## Cd2Sn2MgS5 in Imm2, under biaxial strain of -0.8% in the (010) plane
DFT (PBEsol) results
theoretical energy band gap: 0.00 eV

## GeSb2Se2Te2 in Imm2
DFT (PBEsol) results
atomic volume: 28.7 Å³/atom

## L12 Pd3Mn in Pm-3m
DFT (PBE) results
B0: 151 GPa

## Fe3Mn in C2/m, under biaxial strain of +1% in the (001) plane
DFT (PBE) results
remark: doubtful
distance from iron to the furthest atom in its first coordination sphere: 2.544 Å
strain perpendicular to the (001) plane: -0.481 %

## SnAl2BaO6 in R32
rigid-ion Morse (force field) results
remark: without LO-TO splitting
highest Γ-point phonon frequency: 847 1/cm

## In2Ca2O5 in Ima2
SevenNet-0 (machine-learned potential) results
enthalpy of formation: -2.17 eV per atom

## AsSbSeTe2, sheet, +3% biaxial strain in its plane
DFT (PBE) results
ionization energy: 5.15 eV

## Mo3TaS6Te2 in P-6m2
PBE+D3(BJ) results
a: 3.262 Å
lattice parameter c: 24.93 Å
ρ_calc: 6.623 g/cm³
mean nearest-neighbour (NN) spacing: 2.500 Å

## GaP, using the InP cell parameters
GFN1-xTB (tight binding) results
remark: without LO-TO splitting
highest Γ-point phonon frequency: 224 1/cm
expt.: unstrained GaP (zinc blende, F-43m): highest zone-centre phonon = 367.3 cm⁻¹ (300 K, Raman scattering)

## LiFeSnO4 in C2, on the lattice of LiFeTiO4
PBE+U results
magnetization M: 0.00 μ_B/atom

## IrSrBaO4 in I4mm, under biaxial strain of -1% in the (001) plane
SevenNet-0 (machine-learned potential) results
atomic volume: 14.9 Å³/atom

## Ru2AsSi in Fm-3m
DFT (r2SCAN) results
lowest ω_opt(Γ) (< 0 if imaginary): 155.2 1/cm

## ZnN2O6 in Pa-3
DFT (PBEsol) results
theoretical smallest direct gap: 3.490 eV

## Na3Bi in Fm-3m
DFT (PBEsol) results
ρ_calc: 4.206 g/cm³
mean nearest-neighbour (NN) spacing: 3.291 Å
a: 7.600 Å
avg. NN distance at the Na site (8 neighbors): 3.291 Å
expt.: Na3Bi (hexagonal, P63/mmc): density = 3.7 g/cm³ (calculated density)

## wurtzite AlAs
DFT (PBE) results
atomic volume: 23.5 Å³/atom
expt.: AlAs (F-43m): volume = 22.67 Å³/atom (diffraction)

## Si6GeSn5 in P3m1, under biaxial strain of -3% in the (0001) plane
GFN1-xTB (tight binding) results
elastic strain energy: 15.91 meV per atom
half-trace of the in-plane stress tensor (compression negative): -3.188 GPa

## MnHgSeTe in P3m1
DFT (PBEsol) results
remark: not the ground state; doubtful
spin polarisation in the vicinity of the Fermi level: -27.20 %

## WSeTe, nanosheet, both in-plane lattice constants changed by +1.2%
WC results
theoretical smallest direct gap: 1.144 eV

## PtNb3Si4 in Pm
DFT (PBEsol) results
avg. NN distance at the Nb site (7 neighbors): 2.685 Å

## Mg3ZnTe4 in Cmmm, +1.5% uniaxial strain along [001]
HSE06@PBE results
theoretical energy band gap: 0.72 eV

## BiSb3S2Te4 in Cm
PET-MAD-S 1.6+D3(BJ) (machine-learned potential) results
lowest ω_opt(Γ) (< 0 if imaginary): 24.66 1/cm

## Cu3Co in Fm-3m
DFT (PBE) results
remark: not the ground state
atomic volume: 11.8 Å³/atom

## tetragonal ZrO2, +3.6% [110] uniaxial strain, lateral dimensions fixed
DFT (r2SCAN) results
average electron effective mass: 0.79 m_e

## Ta8CN7 in Pm, +1.5% uniaxial strain parallel to [100]
DFT (r2SCAN) results
theoretical energy band gap: 0.00 eV

## Cd4SSeTe2 in Pm
PET-OMAD-S (machine-learned potential) results
Voigt–Reuss–Hill shear modulus: 14.03 GPa
VRH-averaged elastic modulus E: 38.25 GPa
Hill-averaged Poisson ratio: 0.363
polycrystalline longitudinal sound velocity: 3.408 km/s
shear sound speed (polycrystalline): 1.579 km/s
θD from elastic constants: 170.2 K

## Zr2LaNaO6 in Cm
DFT (PBEsol) results
remark: doubtful: it includes the strain energy of another functional's geometry
enthalpy of formation: -3.23 eV per atom

## NiSnP2O8 in Pmc21
DFT (r2SCAN) results
magnetization M: 0.17 μ_B/atom

## ThO2 in Fm-3m, +2% biaxial strain in the (001) plane
DFT (PBEsol) results
harmonic mean of the directional hole effective masses: 1.240 m_e
elastic strain energy: 13.98 meV per atom
half-trace of the in-plane stress tensor (compression negative): 7.909 GPa

## VWTe4, nanosheet, using the WMoTe4 cell parameters
r²SCAN+rVV10 results
density of electronic states g(E) within roughly 0.2 eV on either side of the Fermi level: 0.609 states/eV per atom

## Li3Y in Fm-3m
DFT (PBEsol) results
theoretical energy band gap: 0.00 eV

## CSiO4 in P-6m2
DFT (PBEsol) results
theoretical energy band gap: 6.12 eV

## MnLiO2 in Fddd, under biaxial strain of -1.5% in the (001) plane
RPBE results
magnetization M: 0.00 μ_B/atom